| compound | space group | method | result | measured |
|---|---|---|---|---|
| monoclinic Cs2S2O5 | P2_1/m | r2SCAN+rVV10 | highest vibration at Γ, without the longitudinal shift 1170 cm⁻¹; strongest Raman line between 120 and 400 cm⁻¹ 226 cm⁻¹; scattering efficiency of the strongest Raman line between 120 and 400 cm⁻¹ 171.5 10⁻⁹ per cm and steradian; share of the strongest Raman line between 120 and 400 cm⁻¹ in the spectrum's area 28 %; scattering efficiency of all the Raman lines between 120 and 400 cm⁻¹, longitudinal ones aside 295.9 10⁻⁹ per cm and steradian | - |
| monoclinic CuRuSe4 | P2_1/c | r²SCAN | highest vibration at Γ, without the longitudinal shift 254 cm⁻¹ | - |
| orthorhombic MgS2 | Pnnm | r²SCAN | highest vibration at Γ, without the longitudinal shift 506 cm⁻¹; share of the strongest infrared line in the strength of all 33 %; strength of the strongest infrared line 283 km/mol per formula unit; strength per volume of all the infrared lines 14.93 km/mol per Å³ | - |
| monoclinic BeCo2N2 | Pm | r²SCAN | highest vibration at Γ, without the longitudinal shift 951 cm⁻¹; lowest optical vibration 197 cm⁻¹; root-mean-square frequency of the vibrations 477 cm⁻¹ | - |
| orthorhombic Th2CoB10 | Pbam | r²SCAN | highest vibration at Γ, without the longitudinal shift 1176 cm⁻¹; lowest optical vibration 84 cm⁻¹; root-mean-square frequency of the vibrations 609 cm⁻¹ | - |
| orthorhombic BaPr4Cu4 | Immm | r2SCAN+rVV10 | highest vibration at Γ, without the longitudinal shift 152 cm⁻¹; lowest optical vibration 8 cm⁻¹; frequency of Ba in step with its own copies 47 cm⁻¹ | - |
| monoclinic copper oxoselenite | C2/m | r2SCAN+U | highest vibration at Γ, without the longitudinal shift 831 cm⁻¹ | Cu2O(SeO3) (cubic P2_13, P213): highest zone-centre phonon = 831 cm⁻¹ (single crystal, 20 K, IR reflectance) |
| orthorhombic DyPaNi2B8 | Pmc2_1 | r²SCAN | highest vibration at Γ, without the longitudinal shift 906 cm⁻¹; lowest optical vibration 78 cm⁻¹; root-mean-square frequency of the vibrations 490 cm⁻¹ | - |